## InPdNa (F4̄3m), at 1.5 GPa
PBEsol results
average volume per atom: 22.0 Å³ per atom

## Ga₄In₄Se₆TeS (Amm2)
PBE results
average volume per atom: 27.1 Å³ per atom

## Ta₃Al₃N₈ (P6̄)
SevenNet-l3i5 (machine-learned potential) results
average volume per atom: 14.2 Å³ per atom

## TaLi₂SbO₆ (C2/m)
PET-OMat-S (machine-learned potential) results
average volume per atom: 12.5 Å³ per atom

## ordered Ge₀.₇₅Si₀.₂₅C (P3m1)
GFN1-xTB (tight binding) results
remark: doubtful: it relaxed to a cell whose proportions differ from the given one's by over 8%
average volume per atom: 19.1 Å³ per atom

## Bi₄Ag₄Hf₂SrBa (R3m)
PET-OMat-S (machine-learned potential) results
average volume per atom: 29.8 Å³ per atom

## Sc (Im3̄m)
PBE results
average volume per atom: 24.9 Å³ per atom
measured: Sc (P63/mmc): volume 24.81 Å³/atom (diffraction)

## CrTaS4 (P-6m2)
rev-vdW-DF2 results
average volume per atom: 17.7 Å³ per atom

## YScInN3 (Imm2), -0.8% biaxial strain in the (001) plane
PBEsol results
average volume per atom: 12.5 Å³ per atom

## TiMg₂GeO₆ (R3), +0.8% uniaxial strain along [0001]
rigid-ion Morse (force field) results
average volume per atom: 10.3 Å³ per atom

## HfOS (P2₁3)
WC results
average volume per atom: 15.1 Å³ per atom

## Ru₂LaKO₆ (Amm2), +2.4% biaxial strain in the (001) plane
MACE-MPA-0 (machine-learned potential) results
average volume per atom: 13.0 Å³ per atom

## AlRu₈Ta₃ (R3m)
PBEsol results
average volume per atom: 15.0 Å³ per atom

## vacancy-ordered double perovskite Cs2SnCl6 (Fm-3m), at 0.5 GPa
r2SCAN results
average volume per atom: 30.8 Å³ per atom
measured: Cs2SnCl6 (Fm-3m) at ambient pressure: volume 30.97 Å³/atom (diffraction)

## ordered Ca₀.₅Sr₀.₅O₂ (I422)
MACE-MPA-0 (machine-learned potential) results
average volume per atom: 13.1 Å³ per atom

## GaBiSe₂Te (R3m)
r²SCAN+D3(BJ) results
average volume per atom: 27.3 Å³ per atom